First-principles data

crystal; symmetry; system; functional; remark; result; measured
Mg2CuPt3Zn6; Imm2; -; r²SCAN; -; "density of states within about 0.4 eV of the Fermi energy 0.310 states/eV per atom; max. Γ phonon freq. (computed cell) 301.3 cm⁻¹; alloy formation enthalpy from the P6/mmm parent compounds MgPt2Zn3 and MgCu2Zn3 -19.00 meV/atom"; -
V6WO12; R-3; -; r²SCAN; -; "density of states within about 0.4 eV of the Fermi energy 0.295 states/eV per atom; spin polarization near EF 99.83 %"; -
Mg2Zr3In3; C222; -; GGA-PBEsol; -; "density of states within about 0.4 eV of the Fermi energy 0.917 states/eV per atom; max. Γ phonon freq. (computed cell) 278.8 cm⁻¹"; -
Hf2Al; Amm2; -; r²SCAN+D3(BJ); -; density of states within about 0.4 eV of the Fermi energy 0.583 states/eV per atom; -
Sc2MnAgC; P4/mmm; +1.5% uniaxial strain along [001]; DFT-LDA; -; "density of states within about 0.4 eV of the Fermi energy 0.796 states/eV per atom; largest local magnetic moment (spin contribution) 2.433 Bohr magnetons"; -
ordered Ta0.75Nb0.25W1.5Mo0.5; Immm; -; HSEsol; -; "density of states within about 0.4 eV of the Fermi energy 0.399 states/eV per atom; alloy formation enthalpy from the Immm parent compounds TaW2Mo and TaW2Nb -5.767 meV/atom"; -
Mg3Zn3GeSe8; C2/m; -; GGA-PBEsol; -; density of states within about 0.4 eV of the Fermi energy 0.292 states/eV per atom; -
Ti4ZrMo3C4; R3m; -; GGA-PBEsol; -; density of states within about 0.4 eV of the Fermi energy 0.847 states/eV per atom; -
AuMg3Zn2; Amm2; -; HSEsol; -; density of states within about 0.4 eV of the Fermi energy 0.205 states/eV per atom; -
1T-PdS2; -; -; r²SCAN+rVV10; -; density of states within about 0.4 eV of the Fermi energy 0.302 states/eV per atom; -
theta-MnN; I4/mmm; +2.4% biaxial strain in the (001) plane; GGA-PBEsol; -; "density of states within about 0.4 eV of the Fermi energy 0.487 states/eV per atom; max. Γ phonon freq. (computed cell) 555.1 cm⁻¹; largest local magnetic moment (spin contribution) 2.838 Bohr magnetons; elastic strain energy 14.41 meV/atom; half-trace of the in-plane stress tensor (compression negative) 10.59 GPa"; unstrained MnN (theta-MnN, tetragonally distorted NaCl type, I4/mmm): ordered moment 3.3 μB (for Mn, 300 K, neutron powder diffraction)
NbVMn2; Cmmm; -; MS2; -; density of states within about 0.4 eV of the Fermi energy 0.387 states/eV per atom; -
ordered Ag2Si0.5Ge0.5SeS2; Cm; -; AM05; -; density of states within about 0.4 eV of the Fermi energy 0.090 states/eV per atom; -
ZrMoTiTe6; R3; -; PBEsol+SOC; -; "density of states within about 0.4 eV of the Fermi energy 0.610 states/eV per atom; largest local magnetic moment (spin contribution) 1.002 Bohr magnetons; maximum absolute m_orb over all atomic sites 0.012 Bohr magnetons"; -
Sc2NiAl8; P4/mmm; -; optPBE-vdW; -; density of states within about 0.4 eV of the Fermi energy 0.326 states/eV per atom; -
IrNiGe4; P4/mmm; -; DFT-LDA; -; density of states within about 0.4 eV of the Fermi energy 0.333 states/eV per atom; -
In4Al3N2Sb5; R3m; -; DFT-LDA; -; density of states within about 0.4 eV of the Fermi energy 0.225 states/eV per atom; -
ordered LaYP0.5Sb0.5Bi; P2/m; -; r²SCAN+SOC; -; density of states within about 0.4 eV of the Fermi energy 0.191 states/eV per atom; -
Y10PN; P2/m; -; SG4; -; density of states within about 0.4 eV of the Fermi energy 1.203 states/eV per atom; -
spinel MgV2O4; -; +1.6% uniaxial strain along [001]; rev-vdW-DF2+U; not the ground state; "density of states within about 0.4 eV of the Fermi energy 0.455 states/eV per atom; spin polarization near EF 100 %; largest local magnetic moment (spin contribution) 1.896 Bohr magnetons"; MgV2O4 (Fd-3m): ordered moment 0.47 μB (for V, the component along c, at a low temperature, by neutron diffraction, on a single crystal)
Zr8LiPdAg2; I4/mmm; +4.5% shear strain between [100] and [001]; HSE; -; "density of states within about 0.4 eV of the Fermi energy 0.477 states/eV per atom; elastic strain energy 7.533 meV/atom; shear stress 2.640 GPa"; -
Hf4CoAg; P4/mmm; -; r²SCAN+rVV10; -; "density of states within about 0.4 eV of the Fermi energy 0.610 states/eV per atom; spin polarization near EF -3.45 %; largest local magnetic moment (spin contribution) 1.380 Bohr magnetons"; -
HfNbMoN3; P312; -; GGA-PBEsol; -; "density of states within about 0.4 eV of the Fermi energy 0.237 states/eV per atom; Hill-averaged shear modulus GH 205.3 GPa; Hill-averaged Young's modulus 507.5 GPa; C11 503.8 GPa; C12 221.1 GPa; C13 172.7 GPa"; -
Ca8Zn3Ag; P422; -; rev-vdW-DF2; -; density of states within about 0.4 eV of the Fermi energy 0.892 states/eV per atom; -
HfZr5Ga3N3; Cm; -; DFT-LDA; -; density of states within about 0.4 eV of the Fermi energy 0.387 states/eV per atom; -
CuAl5; I4/mcm; -; r²SCAN; -; density of states within about 0.4 eV of the Fermi energy 0.324 states/eV per atom; -
Mo2WRu3Ni6; C2/m; -2.4% biaxial strain in the (001) plane; vdW-DF2; -; "density of states within about 0.4 eV of the Fermi energy 0.990 states/eV per atom; elastic strain energy 22.23 meV/atom; half-trace of the in-plane stress tensor (compression negative) -11.07 GPa"; -
PtCu; P63/mmc; -; DFT-LDA; -; density of states within about 0.4 eV of the Fermi energy 0.512 states/eV per atom; -
MoW2RuCN; Imm2; -; SOGGA; -; "density of states within about 0.4 eV of the Fermi energy 0.573 states/eV per atom; alloy formation enthalpy from the Imm2 parent compounds Mo3RuCN and W3RuCN -12.51 meV/atom"; -
ordered Cr2Al0.5In0.5B2; C2/m; -; OFR2; -; "density of states within about 0.4 eV of the Fermi energy 0.654 states/eV per atom; alloy formation enthalpy from the Cmmm parent compounds Cr2AlB2 and Cr2InB2 34.78 meV/atom"; -
LuPdP; Amm2; -; SOGGA; -; density of states within about 0.4 eV of the Fermi energy 0.378 states/eV per atom; -
Zr6Cr3IrPt2; Cmmm; -; MS1; -; "density of states within about 0.4 eV of the Fermi energy 0.693 states/eV per atom; spin polarization near EF -47.61 %; largest local magnetic moment (spin contribution) 1.422 Bohr magnetons"; -